Calculated properties

When Sr2RuNbO6 (space group I4/m) is calculated with HSE06, the magnetic moment is 0.1 Bohr magnetons per atom.
When MnBi2P2I2 (space group R-3m) ((0001) in-plane biaxial strain of -1.5%) is calculated with LDA, the magnetic moment is 0.6 Bohr magnetons per atom.
When ZnNi2O4 (space group Fd-3m) is calculated with RPBE, the magnetic moment is 0.3 Bohr magnetons per atom.
We ran PBE+D3(BJ) on HfVPtTe6 (space group P3m1) ((0001) in-plane biaxial strain of -0.75%) and found that its magnetic moment is 0.2 Bohr magnetons per atom.
We ran r2SCAN on Fe5NiTe6 (space group P-3m1) and found that its magnetic moment is 1.0 Bohr magnetons per atom.
When LaMn2Ge2 (space group I4/mmm) (FM state) is calculated with PBE, the magnetic moment is 0.8 Bohr magnetons per atom. In the lab, LaMn2Ge2 (I4/mmm) shows a net moment of 0.624 μB/atom (roughly, the net moment of a noncollinear order, at 10 K, by SQUID magnetometry, on a single crystal).
We ran PBEsol on VCrSe2 (space group C2/m) ((001) in-plane biaxial strain of +1%) and found that its magnetic moment is 0.0 Bohr magnetons per atom.
When TiNbO4 (space group I-4m2) is calculated with PBEsol, the magnetic moment is 0.1 Bohr magnetons per atom.
When HfNbTi2O8 (space group Cmm2) (+2% [100] uniaxial strain) is calculated with r2SCAN, the magnetic moment is 0.1 Bohr magnetons per atom.
When Mn2NiHgAl4 (space group Pmmm) (lattice parameters set to Mn2NiZnAl4 values) is calculated with PBEsol, the magnetic moment is 0.5 Bohr magnetons per atom.
We ran PBE on CoAg2Cu (space group Ama2) and found that its magnetic moment is 0.4 Bohr magnetons per atom.
When Eu2AgCuP2 (space group P-6m2) is calculated with PBE, the magnetic moment is 2.3 Bohr magnetons per atom.